Q: What does r2SCAN meta-GGA give for AlIn2 (No. 123)?
A: The volume is 23.9 Å³/atom.

Task: estimate the SevenNet-0 (machine-learned potential) result for Pt3Ru6NbTa2 (No. 12) (at 6 GPa) (remark: without LO-TO splitting).
Answer: top optical phonon 201 cm-1

Task: estimate the DFT-LDA result for TiTa2Nb5 (I4/mmm) (on the lattice of TiTa2W5).
Answer: theoretical band gap 0.00 eV

Q: What does optB88-vdW give for AgIn2AsSe2 (I-4m2)?
A: The theoretical band gap is 0.00 eV.

Task: estimate the GGA-PBEsol result for ZnSr4O5 (No. 79).
Answer: mean electron mass 0.36 m_e

Task: estimate the SevenNet-l3i5+D3(BJ) (machine-learned potential) result for ordered CdS0.2Se0.8 (No. 160).
Answer: energy of formation -0.58 eV/atom

Task: estimate the GGA-PBEsol result for V4Pd (Fmmm) (remark: without LO-TO splitting).
Answer: top optical phonon 269 cm-1

Measurements on unstrained Ta2Se (P4/nmm) find a volume of 18.67 Å³/atom (diffraction).
Task: estimate the DFT-LDA result for Ta2Se (No. 129) (+2% biaxial strain in the (001) plane).
Answer: volume 18.3 Å³/atom

Task: estimate the GGA-PBEsol result for Ti5Al (Cmmm).
Answer: lowest optical phonon at the zone centre (negative if imaginary) 162.6 cm⁻¹

Q: What does GGA-PBEsol give for Zn4BeS3Te2 (No. 160)?
A: The lowest optical phonon at the zone centre (negative if imaginary) is 33.05 cm⁻¹.

Task: estimate the r2SCAN meta-GGA result for Zn2Pd2MgBa (No. 164).
Answer: lattice constant a 4.431 Å, lattice constant c 7.588 Å, density 6.502 g/cm³ and mean distance to the nearest neighbour 2.777 Å

Q: What does SevenNet-0 (machine-learned potential) give for NbNaRb2Se4 (No. 121)?
A: The volume is 33.6 Å³/atom.

Q: What does DFT-LDA give for MoLaRa2O6 (No. 225)?
A: The density of states within about 0.2 eV of the Fermi level is 0.386 states/eV per atom.

Q: What does GGA-PBEsol give for YAcNa2S4 (No. 10) (at 6 GPa)?
A: The lowest optical phonon at the zone centre (negative if imaginary) is 57.75 cm⁻¹.

Q: What does PBEsol+D3(BJ) give for Ag2CaSe2 (No. 164)?
A: The mean electron mass is 0.11 m_e.

Task: estimate the GGA-PBEsol result for In2Sr3O5Se (No. 123) (remark: doubtful).
Answer: hole mass (harmonic mean over directions) 1.095 m_e

Task: estimate the vdW-DF result for MgAgSr2 (No. 38).
Answer: density of states within about 0.2 eV of the Fermi level 0.692 states/eV per atom and mean Fermi velocity 4.454 10⁵ m/s

Experiment gives unstrained SrCu2SiS4 (phase not stated) a density of 3.825 g/cm³ (X-ray density, trigonal).
Q: What does r2SCAN meta-GGA give for SrCu2SiS4 (I-42m) (+2.4% biaxial strain in the (001) plane)?
A: The lattice constant a is 6.357 Å, the lattice constant c is 7.868 Å, the density is 3.876 g/cm³, the mean distance to the nearest neighbour is 2.315 Å, the shortest distance from S to its first shell of neighbours is 2.134 Å and the longest distance from S to its first shell of neighbours is 2.417 Å.

Q: What does MS2 give for RhWTa2 (No. 225)?
A: The volume is 16.0 Å³/atom.

Task: estimate the r2SCAN+rVV10 result for Al4SrS7 (No. 15).
Answer: mean electron mass 0.79 m_e

Q: What does GGA-PBEsol give for BiSrPO6 (No. 149)?
A: The elastic constant C33 is 118.2 GPa, the elastic constant C44 is 40.47 GPa, the Poisson's ratio (Hill average) is 0.303, the longitudinal speed of sound in a polycrystal is 5.362 km/s, the transverse speed of sound in a polycrystal is 2.853 km/s and the elastic Debye temperature is 399.8 K.

Task: estimate the HSE06 hybrid DFT result for In2GeTe (I-42d).
Answer: theoretical band gap 0.38 eV

Task: estimate the PET-MAD-S 1.6 (machine-learned potential) result for GeSi5 (No. 156).
Answer: mean lattice thermal conductivity at 300 K 70.22 W/(m K), lattice thermal conductivity across the c axis at 300 K 80.58 W/(m K), lattice thermal conductivity along the c axis at 300 K 49.51 W/(m K) and mean lattice thermal conductivity at 300 K with a single isotope of each element 79.47 W/(m K)

Q: What does PBEsol+U give for CaPtAgGe2 (F222) (on the lattice of SrPtAgGe2)?
A: The theoretical band gap is 0.00 eV.